Calculated properties

compound & space group & case & method & remark & result & experiment \\
\hline
orthorhombic CsB3O5 & #19 & - & SCAN & - & lattice parameter along the a axis 6.235 Å; cell parameter along the b axis 8.497 Å; c lattice constant 9.139 Å & a = 6.213, b = 8.521, c = 9.17 Å (diffraction, on the paper's own axes) \\
TiAu2 & I4/mmm & - & r2SCANh & - & lattice parameter along the a axis 3.426 Å; c lattice constant 8.596 Å & a = 3.419 Å \\
AlB2-type ZrB2 & #191 & - & DFT-PBEsol & - & elastic constant C33 453 GPa; elastic constant C44 266 GPa; elastic constant C66 264 GPa & C33 436 GPa (single crystal, 300 K, rectangular parallelepiped resonance), C44 247.5 GPa (single crystal, 300 K), C66 255.4 GPa (single crystal, 300 K, rectangular parallelepiped resonance) \\
hexagonal Ti3AlC2 & #194 & - & BLYP & - & vL 8.51 km s⁻¹; S-wave velocity VS 5.29 km s⁻¹; ΘD 734 K & longitudinal speed of sound 8.88 km/s (polycrystal, ultrasonic pulse-echo), transverse speed of sound 5440 m/s (312 MAX phase), Debye temperature 760 K (from elastic constants, elastic measurements) \\
cubic Ru2VGe & #225 & - & vdW-DF-cx & - & volume 13.2 A^3/atom & - \\
monoclinic Tl2TeI6 & #14 & at the r2SCAN+rVV10 geometry & r2SCAN0 & - & calculated Eg 2.80 eV & optical gap 1.47 eV (optical) \\
rhombohedral Na3Li(SO4)2·6H2O & #161 & - & optB86b-vdW & - & isotropic modulus of rigidity 16.3 GPa; Young's modulus of a randomly oriented polycrystal 42.1 GPa; orientation-averaged Poisson's ratio 0.288; elastic constant C11 56.7 GPa; elastic constant C12 21.8 GPa; elastic constant C13 20.9 GPa & - \\
CsCl-type TiFe & - & - & DFT-PBEsol & - & bulk modulus B 211 GPa & - \\
tetragonal Ba3Zr2S7 & #136 & - & revPBE+D3 & - & volume 26.1 A^3/atom & volume 26.32 Å³/atom (153 K, diffraction) \\
beta-UO3 & - & - & SCAN & it relaxed far from the starting structure & E_form -3.10 eV/atom & formation enthalpy -292.6 kcal/mol (β, 298 K, solution calorimetry) \\
α-BiB3O6 & - & - & DFT (LDA) & - & electronic contribution to the dielectric constant 3.73 & electronic permittivity 2.9 (monoclinic, single crystal, along b, 300 K, polarized IR reflectivity) \\
CsGeI3 & R3m & on the r2SCAN+rVV10 structure & LC-ωPBE & - & calculated direct gap Eg^dir 4.85 eV & band gap 1.6 eV \\
Na2WO4 & Fd-3m & - & RPBE & - & lattice parameter along the a axis 9.422 Å & a = 9.13 Å (spinel, 298 K) \\
iridarsenite (IrAs2) & - & - & AM05 & - & lattice parameter along the a axis 6.048 Å; cell parameter along the b axis 6.066 Å; c lattice constant 6.159 Å; angle β between lattice vectors a and c 113.17 deg & a = 6.055, b = 6.072, c = 6.159 Å (powder, on the paper's own axes) \\
Heusler Pd2TiIn & - & geometry: r2SCAN & RPA & - & cohesive energy 4.20 eV/atom & - \\
tetragonal BiOBr & #129 & - & rev-vdW-DF2 & - & E_form -1.22 eV/atom & formation enthalpy -297 kJ/mol, or -1.03 eV/atom \\